crystal & space group & system & functional & remark & volume [Å³ per atom] & lab value \\
\hline
Sn5Ge6Si3 & R3m & - & PET-OMat-S+D3(BJ) (machine-learned potential) & - & 26.5 & - \\
Ti₂MoCN₂ & #164 & uniaxial strain ε = +0.8% along [1-100] & r2SCAN & - & 9.9 & - \\
Hf$_2$Sb & No. 129 & - & PET-OMat-S (machine-learned potential) & - & 22.3 & - \\
Co$_2$PdPtNi$_2$ & No. 156 & -0.8% uniaxial strain along [0001] & EAM (force field) & - & 12.3 & - \\
Co2Ni2SiGe & Pm & - & PET-OMat-S (machine-learned potential) & - & 11.3 & - \\
MnTiO$_3$-I & - & +2% uniaxial strain along [0001] & MACE-MPA-0 (machine-learned potential) & - & 11.5 & unstrained MnTiO3 (R-3): volume = 10.89 Å³/atom (diffraction) \\
Ta$_2$W$_3$N$_5$ & No. 8 & -1.5% biaxial strain in the (010) plane & r2SCAN & - & 10.3 & - \\
SiO2 & P6222 & +0.75% uniaxial strain along [1-100] & non-SCC DFTB (tight binding) & - & 13.1 & unstrained SiO2 (P6222): volume = 13.23 Å³/atom (diffraction) \\
Sr2CrReO6 & Fm-3m & -1.2% biaxial strain in the (111) plane & PBEsol & doubtful & 11.6 & - \\
WTeO$_6$ & No. 123 & at 5 GPa & SevenNet-0 (machine-learned potential) & - & 13.8 & - \\
2H-AuAlO$_2$ & No. 194 & - & PBEsol & - & 11.2 & - \\
VPtSe₄ & C2/m & - & PBE+D3(BJ) & - & 20.0 & - \\